We ran DFT-PBEsol on the (100) surface of SrCaTi₂O₆ (strontium calcium titanium oxide) (I-42m) (5.4 Å thick) and found that its calculated min. direct gap is 3.300 eV. We ran DFT-PBEsol on neutral hydrogen at an interstitial site in AlB2-type B₂Ta (tantalum-rich, 24 atoms/cell) and found that its energy of formation is 2.44 eV. When the (001) surface of SnTe₂ (tin telluride) (Pa-3) (14.9 Å thick) is calculated with DFT-PBEsol, the EA is 4.01 eV. We ran LAK on a sheet of GaInSSe (remark: doubtful) and found that its IP is 6.19 eV. When AgCu₃OS (R3m) is calculated with DFT (r2SCAN), the transverse sound velocity vt of the polycrystalline aggregate is 1.293 km s⁻¹ and the Debye temperature from elastic constants is 171.8 K. We ran DFT-PBE on the (100) surface of In2Al3P4As (Imm2) (6.0 Å film) (remark: doubtful: it includes the strain energy of another functional's geometry) and found that its specific surface energy is 0.78 J m-2. When a neutral germanium-site vacancy in rhombohedral GeSe (R3m) (germanium-rich, 32 atoms/cell) is calculated with DFT (r2SCAN) (remark: doubtful: it includes the strain energy of another functional's geometry), the energy of formation is 0.18 eV. We ran LAK on the (110) surface of zinc-blende GaSb (F-43m) (4.3 Å film) and found that its calculated min. direct gap is 1.589 eV. In experiments on bulk GaSb (zinc blende, F-43m), the band gap is 0.72 eV (300 K, optical absorption).